Crystal, Symmetry, measured, Theory, Result
TaPd2Pt, I-4m2, -, r2SCAN, per-atom electron population of the occupied Ta(5d) states 3.7; Ta 5d-band center vs. EF (occupied states) -3.44 eV; per-atom electron population of the occupied Pd(4d) states 9.2; Pd 4d-band center vs. EF (occupied states) -3.64 eV; per-atom electron population of the occupied Pt(5d) states 8.9; Pt 5d-band center vs. EF (occupied states) -3.90 eV
h-yttrium manganate, "P63cm, #185", "optical gap 1.35 eV (powder, absorption edge)", r²SCAN+U, theoretical smallest valence-to-conduction band separation at the same k-point 1.30 eV
Ge2S5, P-1, -, r²SCAN+rVV10 shifted to the HSE06 gap, refractive index at 589 nm at 47° to the c axis 2.33; real part of the refractive index at 589 nm with the electric field 4° off the b axis 2.42; 589 nm refractive index along an indicatrix axis inclined at 30° to a 2.53
silver niobium oxide (AgNb3O8), "Ibam, #72", -, r2SCAN, shear elastic modulus 52.7 GPa; elastic modulus (E) 145 GPa; Poisson's ratio σ 0.38; ρ_calc 6.33 g cm⁻³; bulk modulus under hydrostatic loading 189 GPa; A^U 3.7
YCoSb2, P4/nmm, -, r2SCAN, size of the spin moment per cobalt atom with spin-orbit interaction included 1.31 μ_B
rubidium sodium tungsten oxide (RbNa3WO5), "C2/m, #12", -, r2SCAN, mean atomic volume 15.1 Å³ per atom
barium lanthanum fluoride (Ba2LaF7), "Cm, #8", -, r2SCAN, per-atom electron population of the occupied F(2p) states 5.7; normalized first moment of the occupied F 2p projected density of states about the VBM -1.66 eV
Fr2NaYbAt6, "Fm-3m, #225", -, r²SCAN+rVV10, size of the spin moment per ytterbium atom with spin-orbit interaction included 0.36 μ_B; net spin moment μS from a spin-orbit calculation 0.46 μB per formula unit
uranium tungsten carbide (UWC2), "Pnma, #62", -, r2SCAN, E_f -0.38 eV/atom
radium vanadium sulfide (Ra3V2S8), "R-3m, #166", -, r²SCAN+rVV10, distance to the convex hull 0.0 meV/atom; cohesive energy (E_coh) 4.73 eV/atom; ρ_calc 4.89 g cm⁻³; heat of formation with spin-orbit effects included -1.690 eV/atom
LaCu intermetallic, "Pm-3m, #221", -, r2SCAN, imaginary part of the dielectric constant due to interband transitions at 3 eV 9.1; imaginary part of the dielectric constant due to interband transitions at 5 eV 7.8
ordered HgTe0.5S0.5, "P-4m2, #115", -, r²SCAN+rVV10, per-atom electron population of the occupied S(3p) states 5.0; S 3p-band center vs. EF (occupied states) -3.05 eV